B1WC gives Ag₂SnPbBr₆ (Cm) (biaxially strained by +1% in the (001) plane) a theoretical smallest valence-to-conduction band gap at the same k-point of 3.653 eV.

LAK gives LiCa₂NSe (P4/mmm) (constrained to the LiCa₂NTe lattice) a theoretical smallest valence-to-conduction band gap at the same k-point of 1.396 eV.

M08-HX gives LaBN₂ (R3̄m) a theoretical smallest valence-to-conduction band gap at the same k-point of 6.556 eV.

TPSSh gives Sn₆SSe₄Te (P3m1) (constrained to the Ge₆SSe₄Te lattice) (remark: doubtful: the gap is so narrow that the bands may be crossed or inverted) a theoretical smallest valence-to-conduction band gap at the same k-point of 0.453 eV.

DD-r²SCANH gives ZnBeSe2 (I-42d) (+3% shear strain between [110] and [001]) a theoretical smallest valence-to-conduction band gap at the same k-point of 3.982 eV.

SCAN+rVV10 gives PbCdSSe (P6₃mc) (1 GPa) a theoretical smallest valence-to-conduction band gap at the same k-point of 1.620 eV.

DD-r²SCANH gives ZrSHCl (R3m) (-2.4% uniaxial strain along [1-100]) a theoretical smallest valence-to-conduction band gap at the same k-point of 3.355 eV.

PBE0 gives Rb₂Cd₂F₄BrCl (I4mm) a theoretical smallest valence-to-conduction band gap at the same k-point of 5.376 eV.

HSE12 gives SnGe₂Se₆ (C2/c) a theoretical smallest valence-to-conduction band gap at the same k-point of 2.452 eV.

r2SCAN predicts that BiInS₃ (P2₁/m) (biaxially strained by -1.6% in the (010) plane) has a theoretical smallest valence-to-conduction band gap at the same k-point of 1.876 eV. In the lab, BiInS3 (Pnma) shows a band gap of 1.3 eV (film, 500 nm, optical absorption).

AK13 predicts that K2TlAsCl6 (R3) (+1.6% biaxial strain in the (11-20) plane) (remark: doubtful: the cells may differ in a second way, such as a distortion that only some of them made, so their differences needn't come from the stated change) has a theoretical smallest valence-to-conduction band gap at the same k-point of 3.259 eV.

PBEsol predicts that MgAg₂SnTe₄ (I4̄) (uniaxial strain ε = +1.2% along [100]) has a theoretical smallest valence-to-conduction band gap at the same k-point of 0.184 eV.

HSE06 gives Rb₂SeCl₄IBr (I4mm) a theoretical smallest valence-to-conduction band gap at the same k-point of 2.817 eV.

r2SCAN predicts that ordered Rb₀.₅K₁.₅NaAs (P3m1) (-3% strain along the [112̄0] axis, no transverse cell relaxation) has a theoretical smallest valence-to-conduction band gap at the same k-point of 0.585 eV.

AM05 gives LuAsO4 (P4/nbm) a theoretical smallest valence-to-conduction band gap at the same k-point of 3.111 eV.

M08-SO gives SrPb₅Te₆ (C2/m) (1.5 GPa) a theoretical smallest valence-to-conduction band gap at the same k-point of 3.139 eV.

DD-PBE0 gives SnWMoS₆ (Cm) (+2% strain along the [010] axis, no transverse cell relaxation) a theoretical smallest valence-to-conduction band gap at the same k-point of 0.776 eV.

SOGGA predicts that AgAlGeS₄ (I4̄) has a theoretical smallest valence-to-conduction band gap at the same k-point of 2.315 eV.

HSE06 predicts that ZrSiC₂ (P6₃mc) (biaxially strained by -0.75% in the (0001) plane) has a theoretical smallest valence-to-conduction band gap at the same k-point of 1.578 eV, an elastic strain energy of 1.676 meV per atom and a mean in-plane stress (negative in compression) of -2.631 GPa.

HSE06 predicts that ScAl₂N₃ (P3m1) has a theoretical smallest valence-to-conduction band gap at the same k-point of 4.254 eV.

rev-vdW-DF2 gives SrSiO₃ (strontium metasilicate) (R3m) (constrained to the SrCO₃ lattice) a theoretical smallest valence-to-conduction band gap at the same k-point of 2.139 eV.

r²SCANh predicts that BePbS₂ (C2/m) has a theoretical smallest valence-to-conduction band gap at the same k-point of 1.829 eV.

B3LYP gives ordered In₀.₄Al₀.₄Ga₀.₂Sb₀.₈As₀.₂ (Imm2) a theoretical smallest valence-to-conduction band gap at the same k-point of 0.947 eV.

DD-RSH-CAM+SOC gives SnSTe (I2₁2₁2₁) a theoretical smallest valence-to-conduction band gap at the same k-point of 2.260 eV.